Computed values

r2SCAN run on cubic CaTiO3 (Pm-3m) finished: calculated energy gap = 2.3 eV [measured: CaTiO3 (Pnma): band gap = 3.4 eV (n-type)]
G0W0 from r²SCAN run on cubic BeTe (F4̄3m), on the r2SCAN structure finished: calculated energy gap = 3.2 eV [measured: band gap = 2.8 eV (zinc blende, 300 K, indirect, optical reflection)]
r²SCAN0 run on monoclinic H₃O₄P (P2₁/c) finished: calculated energy gap = 9.1 eV
HSE06, corrected for spin-orbit coupling run on marcasite-type RuSb2 (Pnnm) finished: calculated energy gap = 0.5 eV [measured: band gap = 0.3 eV (powder, 300 K, thermal activation of conductivity)]
PBE0 run on scheelite-type INaO₄ finished: calculated energy gap = 4.8 eV
B3LYP run on AgCl₆Cs₂Sb double perovskite (Fm3̄m), on the r2SCAN+rVV10 structure finished: calculated energy gap = 2.5 eV
r²SCANh run on cubic O₇Sn₂Ta₂ (Fd3̄m) finished: calculated energy gap = 2.2 eV
PBEsol run on rhombohedral BiFeO₃ (R3c) finished: calculated energy gap = 0.8 eV
HSEsol run on orthorhombic BaF₄Mn (Cmc2₁) finished: calculated energy gap = 5.1 eV
LDA run on rhombohedral C₂MgNa₂O₆ (R3̄) finished: calculated energy gap = 4.5 eV
B3LYP run on triclinic B₂Fe₂O₅ (P1̄) finished: calculated energy gap = 3.6 eV [measured: band gap = 3.6 eV (absorption edge from diffuse reflectance)]
r²SCANh run on monoclinic AlCl₃ (C2/m) finished: calculated energy gap = 6.8 eV
revPBE+D3 run on BN (F-43m) finished: calculated energy gap = 4.5 eV [measured: band gap = 6.5 eV (cubic, 300 K)]
HSE06 run on KBiSe2 (R-3m) finished: calculated energy gap = 1.7 eV [measured: band gap = 1.09 eV (powder, diffuse reflectance)]
r²SCANh run on zinc-blende SeZn (F4̄3m), on the r2SCAN structure finished: calculated energy gap = 2.5 eV [measured: band gap = 2.82 eV]
PBEsol with its own U and V run on geikielite (MgTiO3) (R-3), on the r2SCAN structure finished: calculated energy gap = 4.8 eV [measured: band gap = 3.7 eV (geikielite)]
PBE run on tetragonal As₂GeMn (I4̄2d) finished: calculated energy gap = 0.5 eV
HSEsol run on vuorelainenite (MnO₄V₂) finished: calculated energy gap = 2.3 eV
LAK run on rock-salt CaTe (Fm3̄m), on the r2SCAN+rVV10 structure finished: calculated energy gap = 2.1 eV [measured: optical gap = 4.1 eV]
G0W0 from r²SCAN run on tetragonal P₂S₈Zn₃ (P4̄n2), on the r2SCAN structure finished: calculated energy gap = 4.1 eV [measured: band gap = 3.12 eV (optical)]
G0W0 from PBE run on ZrGeTe4 (Cmc21), on the r2SCAN+rVV10 structure finished: calculated energy gap = 0.6 eV [measured: optical gap = 0.5 eV (roughly, an indirect gap, at room temperature, from a Tauc plot, on bulk flakes)]
PBEsol with ACBN0's U's run on monoclinic K₂S₅Sn₂ (C2/c), on the r2SCAN+rVV10 structure finished: calculated energy gap = 2.1 eV [measured: band gap = 2.36 eV (monoclinic)]
HSEsol run on diaspore (AlHO₂) finished: calculated energy gap = 7.9 eV
an optimally tuned hybrid run on orthorhombic CsDyTe₃Zn (Cmcm), on the r2SCAN+rVV10 structure (remark: 4f levels left out) finished: calculated energy gap = 2.6 eV [measured: band gap = 2.12 eV (approximate value)]
CAM-B3LYP run on sulvanite-type Cu₃NbSe₄, on the r2SCAN structure finished: calculated energy gap = 4.8 eV [measured: band gap = 2.17 eV (powder, diffuse reflectance edge)]
r2SCAN run on cubic O₈W₂Zr (P2₁3) finished: calculated energy gap = 4.1 eV [measured: band gap = 4.0 eV (powder)]
r²SCAN0 run on rhombohedral H₃InO₃ (R3̄), on the r2SCAN structure finished: calculated energy gap = 5.8 eV [measured: H3InO3 (cubic, Im-3): band gap = 4.99 eV (powder, UV-vis diffuse reflectance)]
G0W0 from PBE run on α-Al₂O₃ (R3̄c), on the r2SCAN structure finished: calculated energy gap = 9.2 eV [measured: band gap = 8.8 eV (α, 300 K)]
QSGW with the vertex run on rhombohedral CsO₈Te₃Y (R3̄), on the r2SCAN structure finished: calculated energy gap = 6.1 eV
an optimally tuned hybrid with spin-orbit coupling run on spinel Ga₂O₄Zn, on the r2SCAN structure finished: calculated energy gap = 5.2 eV
B3LYP run on trigonal CaI₂ (P3̄m1) (remark: it relaxed far from the starting structure) finished: calculated energy gap = 5.5 eV [measured: band gap = 6.0 eV]
QSGW run on cubic O₃Sc₂, on the r2SCAN structure finished: calculated energy gap = 7.9 eV [measured: band gap = 6.0 eV (approximate)]